Calculated properties

With GGA-PBEsol, we obtain for Cd3ZnHgSTe4 [P1, #1] a volume per atom of 30.8 Å^3/atom.
Calculations on ZnHgMg2SeS3 [Cm, #8] with HSE yield a volume per atom of 23.5 Å^3/atom.
With r²SCAN, we obtain for the Ta-Nb-W-Mo compound TaNb2WMo4 [P2/m, #10] a volume per atom of 16.4 Å^3/atom.
Calculations on the Ta-Ru-Al compound Ta2Ru3Al [P4/mmm, #123] with MACE-MPA-0 (machine-learned potential) yield a volume per atom of 15.1 Å^3/atom.
With GGA-PBEsol, we obtain for the Co-Ni compound Co2Ni3 [C2/m, #12] a volume per atom of 10.4 Å^3/atom.
With PET-OMAD-S (machine-learned potential), we obtain for GeSnSeTe [Cm] a volume per atom of 26.3 Å^3/atom.
With r²SCAN+D3(BJ), we obtain for PtSSe [P-3m1] a volume per atom of 19.8 Å^3/atom.
Calculations on α-Sr2CrO4 [I4/mmm] with GGA-PBEsol yield a volume per atom of 12.6 Å^3/atom. When Sr2CrO4 (Pna21) is measured, the volume is 14.80 Å³/atom (diffraction).